Computed values

formula, space group, system, theory, calculated band-gap energy [eV], experimental value
CsLiZrF6, P312, "+3% biaxial strain in the (0001) plane, other dimensions held", DSH, 13.14, -
monoclinic Ba2Bi2O5, P21/c, at p = 4.5 GPa, PBEsol, 1.66, -
orthorhombic Hf2Si4TaTi, Pmmm, under uniaxial strain of +0.75% in the [100] direction, optB88-vdW, 0.00, -
orthorhombic CH2ClI, Pna21, biaxially strained by -0.5% in the (001) plane, r²SCAN+D3(BJ), 3.75, -
monoclinic Ag2HgPbS2Te2, C2, under uniaxial strain of -1% in the [010] direction, r²SCAN, 0.00, -
C6H6O7, P212121, at 1 GPa, r²SCAN+D3(BJ), 4.88, -
triclinic Au2Nb3V, P1, -, r²SCAN+rVV10, 0.00, -
tetragonal AlLiNi2, P4/mmm, -, WC, 0.00, -
Na3Ba3Sb2Bi, P-62m, at 3 GPa, HSE06, 1.22, -
orthorhombic OSiSr3, Pnma, biaxially strained by -1.2% in the (001) plane, HSE06, 0.81, "unstrained OSiSr3 (Pnma): band gap 0.84 eV (powder, diffuse reflectance)"
double perovskite AgAsCl6Cs2, -, with the lattice vectors of Cs2AgSbCl6, evGW0@r²SCAN, 2.75, -
orthorhombic Ge2PbSeTe2, Immm, -, TPSSh, 0.81, -